DFT results

Task: estimate the PBE0-1/3 result for Sn₂TiO₄ (tin titanium oxide) (P4₂/mbc, tetragonal).
Answer: calculated max. energy gap near EF 3.249 eV and calculated HOMO-LUMO gap 3.249 eV
In experiments on it, the band gap is 1.5 eV (powder, surface photovoltage spectroscopy).

Task: estimate the r2SCAN result for Lu substituting for Mg in antifluorite Mg2Ge (Fm-3m) (1 in 32).
Answer: lattice parameter along the a axis 6.382 Å, average bond length at the dopant site (4 nearest neighbors) 2.771 Å and relative change in mean atomic volume 0.731 %

Task: estimate the r2SCAN result for Sc₄Rh₂CoPd intermetallic (R3̄m, rhombohedral).
Answer: density of states within about 0.2 eV of the Fermi energy 0.595 states/eV per atom

Task: estimate the PET-OMat-S (machine-learned potential) result for the neutral H interstitial (Hᵢ) in YScTa₂O₈ (yttrium scandium tantalum oxide) (P2, monoclinic) (24-atom cell, chemical potentials of the pure elements).
Answer: formation enthalpy 1.08 eV

Task: estimate the PBEsol result for substitutional Zr on the Ti site (Zr_Ti) (12-fold site) in Ti₂As (titanium arsenide) (P31m, trigonal) (sublattice concentration 1/18).
Answer: substitution energy 0.59 eV

Task: estimate the vdW-DF2 result for a neutral native Sr interstitial (Srᵢ) in Cs₂SrCdCl₆ (cesium strontium cadmium chloride) (Fm3̄m, cubic) (30-atom supercell) (remark: doubtful: a missing or small moment may come from starting with too little spin, or none).
Answer: calculated max. energy gap near EF 3.777 eV and calculated HOMO-LUMO gap 0.000 eV

Task: estimate the r2SCAN result for a (110) slab of Mg₄ZnGa intermetallic (P4/mmm, tetragonal) (11.5 Å thick film).
Answer: surface formation energy 0.76 J/m^2

Task: estimate the PBEsol result for a (010) slab of MgCdZn₃Te₅ (magnesium cadmium zinc telluride) (Imm2, orthorhombic) (8.8 Å thick film).
Answer: surface formation energy 0.31 J/m^2

Q: What does rVV10 give for a two-dimensional crystal of Al₂Se₃ (aluminum selenide) (P3m1, trigonal) (1-layer slab) (remark: doubtful)?
A: The CBM depth below vacuum is 5.01 eV.

Q: What does PBEsol give for a (112̄0) slab of Ag2 La2 Si1 Sn1 (P3m1, trigonal) (9.3 Å thick film) (remark: doubtful)?
A: The density of states within about 0.2 eV of the Fermi energy is 0.438 states/eV per atom.

Q: What does PBEsol give for substitutional Ag on the Pt site (Ag_Pt) in BaPtSnGe₂ (barium platinum tin germanide) (I4mm, tetragonal) (sublattice concentration 1/5)?
A: The substitution energy is 1.37 eV.

Q: What does r²SCAN+D3(BJ) give for Hf1 S4 Se4 Ti2 Zr1 (C2/m, monoclinic)?
A: The B0 is 37 GPa.